Ga$_3$Sb$_2$As in No. 156 by WC => volume per atom 27.1 Å³/atom
BaPbSn$_2$O$_6$ in No. 123, uniaxial strain ∥ [110]: +1.6% by DFT (r2SCAN) => volume per atom 14.0 Å³/atom
NbW3S8 in Pmm2, -1% biaxial strain in the (010) plane by PBE+D3(BJ) => volume per atom 17.3 Å³/atom
K$_2$Fe$_3$SnF$_{12}$ in No. 12 by PBE+U => volume per atom 17.4 Å³/atom
LiMg$_{14}$BiO$_{16}$ in No. 123, +2% equibiaxial strain in (001) by PET-OMat-S (machine-learned potential) => volume per atom 10.5 Å³/atom
Ba2HfZrO6 in Fm-3m, at 3 GPa by LAK => volume per atom 14.7 Å³/atom
TiMoRu$_2$ in No. 123, uniaxial strain ∥ [001]: +3% by DFT-PBE => volume per atom 14.8 Å³/atom
MnFe$_3$Ni$_3$Co in No. 25 by DFT-PBEsol => volume per atom 11.0 Å³/atom
NbWCN in No. 25, -4.5% equibiaxial strain in (010) by DFT (r2SCAN) => volume per atom 10.1 Å³/atom
orthorhombic CuSe, uniaxial strain ∥ [001]: +1.5% by DFT-PBE => volume per atom 20.5 Å³/atom [lab value: unstrained CuSe (P63/mmc): volume 19.31 Å³/atom (diffraction)]
CdZnS$_2$ in No. 156 by revPBE => volume per atom 24.0 Å³/atom
Ge4Si in I-4m2 by DFT (r2SCAN) => volume per atom 22.2 Å³/atom